Benchmark for PrNi2B2C (I4/mmm)

Lattice constant a: expt.: 3.707 Å (298 K); 3.696 Å (298 K); 3.7 Å (tetragonal body-centred borocarbide, single crystal, single-crystal X-ray diffraction); 3.712 Å (diffraction) | calculated: DFT-PBEsol 3.591 Å
Band gap: expt.: 0 eV (metallic, no gap) | calculated: DFT (r2SCAN) 0.00 eV; DFT-PBE 0.00 eV; DFT-PBEsol 0.00 eV
Resistivity at 300 K: expt.: 33 μΩ cm (single crystal, in the basal plane, 295 K, dc four-probe) | calculated: phonons alone in r2SCAN, at 300 K 16.4 μΩ cm; DFT (r2SCAN) 16 μΩ cm